Q: What does DFT (PBEsol) give for LiAlSe2 (I-42d) (on the lattice of LiAlS2) (remark: without LO-TO splitting)?
A: The highest optical phonon frequency at Γ is 466 1/cm.

Q: What does HSE06 hybrid DFT give for YPb (Cmcm)?
A: The V/N is 28.9 A^3/atom.

Q: What does HISS+SOC give for LaYZnAl (Imm2)?
A: The V/N is 25.5 A^3/atom.

Task: estimate the DFT-LDA result for ordered Ta1.5Nb2.5Au (Amm2).
Answer: density of states within about 0.4 eV of the Fermi energy 0.964 states/eV per atom

Q: What does r2SCAN meta-GGA give for CoPt2 (Immm)?
A: The lowest optical phonon frequency at Γ (imaginary shown as negative) is 103.4 1/cm.

Q: What does DFT (PBEsol) give for ordered Al2CS0.5Se0.5 (I-4)?
A: The ε(0) is 11.3.

Q: What does vdW-DF-C09 give for TiNiCuAl (F-43m)?
A: The lowest optical phonon frequency at Γ (imaginary shown as negative) is 142.2 1/cm.

Task: estimate the HSE06 hybrid DFT result for ordered Mg0.5Cd0.25Zn0.25Se (Cm) (+1.6% biaxial strain in the (001) plane, other dimensions held).
Answer: computed band gap 2.50 eV

Q: What does r2SCAN-L give for ZnNbCu4 (F-43m)?
A: The density of states within about 0.2 eV of the Fermi energy is 0.841 states/eV per atom.

Task: estimate the SevenNet-l3i5 (machine-learned potential) result for ordered CsNi2Se1.5S0.5 (Amm2) (remark: doubtful: it relaxed to a cell whose proportions differ from the given one's by over 8%; without LO-TO splitting).
Answer: highest optical phonon frequency at Γ 273 1/cm

Task: estimate the HSE06 hybrid DFT result for K2Li2ThO4 (C2/m) (-2.25% biaxial strain in the (001) plane, other dimensions held).
Answer: computed band gap 4.74 eV

Experiment gives KN3 (I4/mcm) a highest zone-centre phonon of 2030 cm⁻¹ (powder, IR spectroscopy).
Task: estimate the r2SCAN meta-GGA result for tetragonal KN3 (remark: without LO-TO splitting).
Answer: highest optical phonon frequency at Γ 2108 1/cm

Q: What does r2SCAN+D3(BJ) give for BaPtZn (P63/mmc)?
A: The formation energy per atom is -0.70 eV atom⁻¹.

Q: What does r2SCAN meta-GGA give for Sn4Ge7Si (P3m1) (-1% biaxial strain in the (0001) plane)?
A: The unit cell dimension a is 4.144 angstrom, the c lattice constant is 21.03 angstrom, the ρ is 5.370 g/cm^3, the mean nearest-neighbor separation is 2.538 angstrom, the minimum first-shell distance around Sn is 2.585 angstrom and the distance from Sn to its farthest first-shell neighbor is 2.730 angstrom.

Task: estimate the HSE12 result for Ag2CdSiSSe3 (Cm).
Answer: lowest optical phonon frequency at Γ (imaginary shown as negative) 37.12 1/cm

Task: estimate the r2SCAN meta-GGA result for Al5BN6 (P31m) (+1% uniaxial strain along [0001]) (remark: without LO-TO splitting).
Answer: highest optical phonon frequency at Γ 817 1/cm